Computed values

According to PET-OMat-S+D3(BJ) (machine-learned potential), C₁₇H₁₅NO₄ in P1, no. 1 (at 6 GPa) has a volume per atom of 7.5 Å^3/atom. When C17H15NO4 (P1) at ambient pressure is measured, the volume is 10.02 Å³/atom (293 K, diffraction).